Simulation summary

When CsBeBr₃ (space group Cmc2₁) is calculated with DFT (r2SCAN), the hole mass (harmonic mean over directions) is 1.738 m_e.
We ran DFT (r2SCAN) on Nb₃Co (space group Fm3̄m) and found that its density of states within about 0.2 eV of the Fermi level is 0.757 states/eV per atom and its mean Fermi velocity is 3.037 10⁵ m/s.
When Ag₃C₃N₃Te₂S (space group Cm) is calculated with hybrid DFT (HSE06), the formation energy is 0.29 eV/atom.
When SnPbGe₂ (space group Pmc2₁) (+0.8% biaxial strain in the (001) plane) is calculated with DFT-PBEsol, the density of states within about 0.2 eV of the Fermi level is 0.100 states/eV per atom, the energy relative to the unstrained cell is 1.276 meV/atom and the mean in-plane stress, positive in tension is 0.837 GPa.
When ordered MgSe₀.₆Te₀.₄ (space group Imm2) is calculated with DFT-PBEsol, the computed band gap is 1.78 eV.
When CdHgVO₄ (space group Cm) is calculated with DFT-PBEsol, the density of states within about 0.2 eV of the Fermi level is 0.274 states/eV per atom, the spin polarisation near the Fermi level is 88.44 % and the largest spin moment on one atom is 0.716 μB.
We ran hybrid DFT (HSE06) on TbSCl (space group P4/nmm) and found that its net magnetic moment is 2.00 μB/atom.
We ran DFT (LDA) on ordered PbSe₁.₂₅S₀.₇₅ (space group Cm) (remark: doubtful: it includes the strain energy of another functional's geometry) and found that its energy of mixing from PbS2 and PbSe2 in the Fd-3m structure is 2.071 meV/atom.
When NaAg2ScCl6 (space group R-3) (-2% uniaxial strain along [1-100]) is calculated with DD-r²SCANH, the computed smallest direct gap is 6.105 eV.
When Ba₂IrH₅ (space group I4mm) is calculated with HSE12s, the computed smallest direct gap is 0.684 eV.
We ran DFT (r2SCAN) on CoPtW₂P₄ (space group P3̄m1) (on the lattice of CoNiW2P4) and found that its phonon-limited resistivity at 300 K is 31.8 μΩ cm.
We ran HSE06+D3 on 4H-SnS₂ (space group P6₃mc) (+1.5% shear strain between [1-100] and [11-20]) (remark: without LO-TO splitting) and found that its highest zone-center phonon frequency is 372 cm-1. Experimentally, unstrained SnS2 (P-3m1) has a highest zone-centre phonon of 339 cm⁻¹ (single crystal, room-temperature far-infrared reflectivity).
We ran DFT-PBEsol on AuGeAs2 (space group C2/m) (+0.75% biaxial strain in the (010) plane) and found that its lattice constant a is 11.29 Å, its lattice constant b is 3.663 Å, its lattice constant c is 4.030 Å, its density is 8.851 g/cm³, its mean distance to the nearest neighbour is 2.558 Å and its shortest distance from Ge to its first shell of neighbours is 2.723 Å.
When Ti₃Rh (space group Cmcm) is calculated with DFT (r2SCAN), the phonon-limited resistivity at 300 K is 44.1 μΩ cm.
We ran WC on Au₂Ge₂BiSb (space group Pm) (-1% uniaxial strain along [001]) and found that its computed band gap is 0.00 eV.
We ran DFT (LDA) on YSc₂GaN₄ (space group Pm) (on the lattice of YIn2GaN4) and found that its computed smallest direct gap is 2.386 eV.